With PET-OMat-S (machine-learned potential), we obtain for the (001) surface of InTe (Fm-3m) (15.7 Å film) a surface energy of 0.15 J/m2. Calculations on Sb3As5 (R3m) with DFT (PBE) yield a shear modulus (Hill average) of 24.23 GPa, a Young's modulus (Hill average) of 59.88 GPa, a highest zone-centre vibration of the computed cell of 211.9 cm⁻¹ and an energy of mixing from Sb and As in the R-3m structure of 5.190 meV/atom. Calculations on a (010) slab of CsNC (#38) (8.6 Å thick film) with DFT (r2SCAN) yield an electron affinity of 0.95 eV. Calculations on a (111) slab of Nb (#229) (5.7 Å thick film) with DFT (PBEsol) yield a mean distance to the nearest neighbour of 2.615 Å, a distance between the film's outermost nuclei of 4.137 Å and a shortest distance between two atoms of 2.601 Å. Calculations on the (110) surface of L10 FePt (P4/mmm) (11.4 Å film) with DFT (PBEsol) yield a magnetic moment of 1.64 μB/atom. With DFT (PBEsol), we obtain for a (010) slab of CuGaSSe (#9) (11.5 Å thick film) an ionization potential of 5.24 eV. Calculations on a (100) slab of LuNi₂B₂C (#139) (3.4 Å thick film) with DFT (r2SCAN) (remark: doubtful: it includes the strain energy of another functional's geometry) yield a surface energy of 2.40 J/m2. With DFT (PBE), we obtain for an As(Ge) center (site 3 of 7) in Ge₇Si₉ (#156) (4.76% As doping) a calculated gap between filled and empty levels of 0.000 eV. Calculations on a (11-20) slab of SnSi₂Ge₃ (#156) (6.2 Å layer with hydrogen surface passivation) with PET-OMAD-S (machine-learned potential) yield a surface energy relative to the bulk and H2 molecules of 0.215 J/m². With DFT (PBE), we obtain for a Te(Sb) center in In₄SbAs₃ (#215) (1/4 substitution) a lattice constant a of 6.323 Å, a mean distance from the doped site to its 4 nearest neighbours of 2.927 Å and a change in volume per atom of 0.815 %. Calculations on a Ge(N) center (next to 2 Si) in Hf₃Si₃N₈ (#146) (1/16 substitution) with DFT (PBEsol) yield a net spin moment of the cell of 1 μB and a largest spin moment on one atom of 0.315 μB. Calculations on Li₃Ga₂AlS₃O₃ (#1) with DFT (PBEsol) yield a volume of 12.9 Å³/atom. With HSE06@PBE, we obtain for a (0001) slab of hexagonal Na₃Sb (#194) (9.5 Å thick film) a calculated band gap of 1.11 eV. As measured, Na3Sb (hexagonal, P63/mmc) has a band gap of 1.1 eV (n-type photocathode). With PET-MAD-S 1.6 (machine-learned potential), we obtain for tetragonal SrC₂ (#139) a formation energy of -0.20 eV/atom. Measurements on SrC2 (I4/mmm) find a formation enthalpy of -18 kcal/mol, or -0.26 eV/atom (298 K). Calculations on a (100) slab of TiNiGe₂ (#31) (5.8 Å thick film) with optB88-vdW yield a density of states within about 0.2 eV of the Fermi level of 0.782 states/eV per atom. With DFT (r2SCAN), we obtain for Al₂AsP (#115) a highest zone-centre vibration of the computed cell of 417.1 cm⁻¹ and an energy of mixing from AlP and AlAs in the F-43m structure of 6.725 meV/atom. With DFT (PBEsol), we obtain for MnS₂ (#62) (remark: not the ground state) a calculated band gap of 0.00 eV. In the lab, MnS2 (Pa-3) shows a band gap of 2.0 eV (approximate value quoted from Zhou et al.). With PET-MAD-S 1.6 (machine-learned potential), we obtain for a (11-20) slab of Li₄NCl (#166) (5.4 Å thick film) a surface energy of 0.54 J/m2. With DFT (r2SCAN), we obtain for Al substituting for Si in Zn2SiGeAs4 (I-4) (1 in 4) a substitution energy of -0.20 eV. Calculations on a (100) slab of BiVO₄ (#125) (5.6 Å thick film) with DFT (PBE) yield an ionization potential of 7.62 eV. With PET-OMat-S (machine-learned potential), we obtain for a (001) slab of Pd₂SiGe (#4) (10.7 Å thick film) a surface energy of 0.57 J/m2. Calculations on a two-dimensional structure of Mo₂SSe₃ (#11) (1-layer slab) with SevenNet-l3i5+D3(BJ) (machine-learned potential) yield a cleavage energy of 0.51 J/m2. Calculations on a V(Al)× center (site 6 of 9) in Al₁₂As₉SbP₂ (#6) (24 atoms/cell) with DFT (PBE) (remark: doubtful) yield a net spin moment of the cell of 0.161 μB and a largest spin moment on one atom of 0.023 μB. Calculations on SrNdCoO4 (I4mm) with PET-OMat-S (machine-learned potential) yield a volume of 12.7 Å³/atom. Calculations on a sheet of Hf3SSe5 (R3) (1 layer) with r2SCAN+D3(BJ) yield a calculated smallest direct gap of 1.877 eV. Calculations on LiY₃S₃TeSe (#174) with SCAN yield a calculated band gap of 1.92 eV. With DFT (PBEsol), we obtain for ZrSiO₄ (#26) (remark: doubtful) a hole mass (harmonic mean over directions) of 3.694 m_e. With DFT (PBEsol), we obtain for a v(O)× center in VO₂(R) (24 atoms/cell) a mean outward shift of the defect site's first shell of neighbours of 0.326 Å and a largest shift of a host atom of 0.386 Å. Calculations on the (0001) surface of α-quartz GeO2 (P3221) (7.7 Å film) with DFT (LDA) yield a calculated band gap of 2.37 eV. As measured, bulk GeO2 (hexagonal, quartz type, P3121) has a band gap of 6.6 eV. Calculations on P substituting for C in TiZrCN (R3m) (1 in 7) with DFT (PBEsol) yield a density of states within about 0.4 eV of the Fermi level of 0.310 states/eV per atom. With PBE+D3(BJ), we obtain for a (110) slab of SiCO₄ (#20) (4.4 Å thick film) an electron affinity of 1.65 eV. Calculations on MnCrFe₈B₄Si₂ (#87) with TPSS (remark: doubtful: it includes the strain energy of another functional's geometry) yield a formation energy of -0.37 eV/atom.